Computed values

Compound & Space group & System & Theory & Result \\
\hline
As4Ga4HgS & I-4 & temperature: 300, grain: 20, mass of: S, mass: 74.9 & Boltzmann equation in r2SCAN+rVV10, with S's mass set to 74.9 & share of the lattice thermal conductivity that is tunnelling between modes at 300 K by the Boltzmann equation in r2SCAN, with one element's mass changed 3.49 %; share of the heat-carrying phonons' scattering that is by four-phonon collisions at 300 K by the Boltzmann equation in r2SCAN, with one element's mass changed 13.9 %; free path beyond which half of the heat is carried at 300 K by the Boltzmann equation in r2SCAN, with one element's mass changed 104.0 nm; lattice thermal conductivity along a at 300 K by the Boltzmann equation in r2SCAN, with one element's mass changed 3.66 W/(m K); lattice thermal conductivity along b at 300 K by the Boltzmann equation in r2SCAN, with one element's mass changed 3.66 W/(m K); lattice thermal conductivity along c at 300 K by the Boltzmann equation in r2SCAN, with one element's mass changed 3.97 W/(m K) \\
Ba2IrMgO6 & Fm-3m & - & a learned potential, at 300 K with vibrations, on a structure that the potential relaxed and DFT didn't & volume at 300 K with vibrations by a learned potential 13.15 Å³ per atom \\
Ge6Pr2Zn3 & Cmcm & - & the Hubbard-I limit (on PBEsol, with multiplets scaled to measurement) & f ion's valence in the Hubbard-I limit 3; energy to bring an electron from the filled bands into the f shell, in the Hubbard-I limit 2.4 eV \\
Al2S3 & R-3c & (0001)-oriented surface & r2SCAN+rVV10 & ionization potential 7.32 eV \\
Ag3AsSe4 & Pmn21 & - & r2SCAN meta-GGA & volume 25.3 Å³ per atom \\
AgBaSe3Y & Cmcm & - & HSEsol & electronic permittivity 6.47; lowest optical vibration at Γ 47 cm⁻¹; highest vibration at Γ, with the longitudinal shift 218 cm⁻¹ \\
Cr2GeO8Te & Cmmm & - & r2SCAN+U & density 5.88 g/cm³; energy above competing phases 39 meV/atom \\
1T-ZrSe2 & P-3m1 & temperature: 900, bands: hse06, carriers: electrons, doping: 19 & r2SCAN's bands fitted to HSE06's (with spin-orbit coupling) & band gap of the bands used, in HSE06 with spin-orbit coupling 0.66 eV \\
Hf4CN3 & R-3m & (01-15) surface & r2SCAN meta-GGA & work function 3.10 eV \\
Ba2Cu2S5Zr & C2/m & - & r2SCAN meta-GGA & net moment 0.00 μB per atom \\
orthorhombic Sr2Ge & Pnma & - & r2SCAN meta-GGA & theoretical least direct gap 0.67 eV \\
Ba4Ga5Zn3 & P-6m2 & (0001)-oriented surface & r2SCAN meta-GGA & surface energy 0.77 J/m² \\